Computed values

Crystal, Symmetry, System, Functional, Remark, Result, expt.
PtGa, -, "(001) film, about 8 Å thick, with Co for the outermost Pt", r2SCAN, -, mean density of states in a window of roughly ±0.2 eV centred on EF 0.334 states/eV per atom; spin polarisation near the Fermi level -35.87 %; maximum atom-resolved spin moment 1.712 μ_B, -
GeSi7, C2/m, "neutral Ge vacancy, 32-atom cell", PBEsol, "doubtful: the cell, or its vacuum, may be too small for this result", mean radial shift ⟨Δr⟩ of the defect's first neighbours (negative if inward) 0.144 Å; largest displacement magnitude among host-lattice atoms 0.801 Å, -
Co4NiPt2Cu5, "Pmm2, no. 25", -, PBE, -, mean atomic volume 12.3 Å^3/atom, -
Cs4SnPbCl12, "P4/mmm, no. 123", -, PBEsol, -, mean atomic volume 30.9 Å^3/atom, -
Al2AsP, P-4m2, "Ga substituting for Al, 1 in 16", PBE, -, a-axis length 3.972 Å; unit-cell edge length c 5.619 Å; avg. dopant–NN distance (4 neighbors) 2.441 Å; change in average atomic volume 0.036 %, -
ZrPI, -, freestanding sheet, r2SCAN, doubtful, electron affinity χ 4.81 eV, -
rock-salt zirconium carbide, "Fm-3m, no. 225", "point defect N_i^0, 32-atom cell", PBEsol, -, largest displacement magnitude among host-lattice atoms 0.580 Å, -
Ga3Al4P7, R3m, "Pb substituting for Ga (site 3 of 3), 1 in 9", HSE06, doubtful, net μ_spin per cell 1 μ_B, -
ScInGa2O6, "R3, no. 146", "point defect N_O (site 2 of 2), 16.7% N", PBEsol, -, a-axis length 5.243 Å; unit-cell edge length c 13.81 Å; avg. dopant–NN distance (4 neighbors) 2.125 Å; change in average atomic volume 1.937 %, -
Pb3Sn2S5, "C2/m, no. 12", "(010) slab, 11.7 Å film", r2SCAN, -, ionization potential 4.50 eV, -
LiNbO3-type lithium tantalate, -, "(11-20) slab, 7.8 Å film", SevenNet-0 (machine-learned potential), -, E_surf 1.19 J/m², -
chalcopyrite lithium indium diselenide, "I-42d, no. 122", "(110) slab, 6.3 Å film", PBEsol, -, average nearest-neighbor distance ⟨dNN⟩ 2.506 Å; film thickness (nucleus to nucleus) 4.522 Å; minimum nearest-neighbour distance 2.450 Å, -
SiGe, Amm2, "(010) surface, 5.9 Å film, hydrogen-capped", r2SCAN, -, computed band gap 1.63 eV, "Si0.5Ge0.5 (alloy, amorphous): optical gap = 1.43 eV (film, hydrogenated a-Si,Ge:H, about 50 at.% Ge, magnetron sputtered, Tauc plot)"
Mg2CdZn3O6, "P3m1, no. 156", -, MACE-MPA-0 (machine-learned potential), -, Hill-averaged shear modulus GH 64.76 GPa; E_VRH 170.8 GPa; C11 255.3 GPa; C12 111.9 GPa; C13 100.5 GPa; C33 280.5 GPa, -
TiVMnCo, "P4mm, no. 99", -, PET-OMat-S (machine-learned potential), -, mean atomic volume 12.5 Å^3/atom, -
open-framework silicon (Si24), -, -, HSE06@PBE, -, "computed direct gap Eg,dir 1.140 eV", "smallest direct gap = 1.39 eV (powder, optical absorption edge)"
InAl4P3As2, "Imm2, no. 44", -, MACE-MPA-0 (machine-learned potential), -, Hill-averaged shear modulus GH 37.64 GPa; E_VRH 98.33 GPa; Poisson's ratio (Voigt–Reuss–Hill average) 0.306; empirical-model Hv 5.683 GPa; longitudinal wave speed cL in a polycrystal 6.296 km/s; transverse sound velocity vt of the polycrystalline aggregate 3.327 km/s, -
Ca4PBiO, "I4mm, no. 107", "point defect V_O^0, 35-atom cell, from the pure elements", PBE, -, defect formation energy 6.31 eV, -
Sr2Y2CP2, "P-6m2, no. 187", "point defect V_C^0, 28-atom cell", LDA, -, mean density of states in a window of roughly ±0.4 eV centred on EF 0.400 states/eV per atom, -
Ba4Mg2In2Si3Ge, Fmm2, "neutral Mg interstitial, 24-atom cell", r2SCAN, -, mean density of states in a window of roughly ±0.4 eV centred on EF 0.300 states/eV per atom, -
Co4C, "Pm-3m, no. 221", -, PBE, -, E_f 0.19 eV/atom, -
HfZrRu2, "Fm-3m, no. 225", -, PET-OMat-S (machine-learned potential), -, E_f -0.72 eV/atom, -
Li2MgCd, Fm-3m, -, PET-MAD-S 1.6 (machine-learned potential), -, mean atomic volume 18.2 Å^3/atom, -
Al4As3P, "Cm, no. 8", -, PET-OMat-S (machine-learned potential), -, K0 69 GPa, -
ceria (CeO2), "Fm-3m, no. 225", "(111) slab, 6.3 Å film", revPBE+D3(BJ), -, electron affinity χ 4.79 eV, CeO2 (Fm-3m): electron affinity = 4 eV (from conduction band minimum versus vacuum)
SnGe2Si3N8, Pm, -, PBEsol, -, a-axis length 7.867 Å; lattice parameter b 3.045 Å; unit-cell edge length c 7.996 Å, -
FePt, R-3m, "(11-20) surface, 8.1 Å film", WC, -, computed band gap 0.00 eV, "bulk FePt (P4/mmm): band gap = 0 eV (metallic, no gap)"
MgGeSi2N4, "I-4, no. 82", -, PBE, doubtful: the cell and its end members may not have kept one structure, "energy of mixing ΔE_mix (reference states: MgSiN2 and GeSiN2, both in space group I-42d) 39.03 meV per atom", -
LuAlO3, R3c, "(11-20) surface, 7.9 Å film", PBE, -, E_surf 1.27 J/m², -
AlGa4P4Sb, "Cm, no. 8", -, PBE, -, mean atomic volume 22.4 Å^3/atom, -
NbSiC2, R3m, -, PBEsol, -, a-axis length 3.184 Å; unit-cell edge length c 16.58 Å, -
orthorhombic MgSiN2, Pna21, "(010) surface, 6.5 Å film", LDA, doubtful: it includes the strain energy of another functional's geometry, E_surf 2.32 J/m², -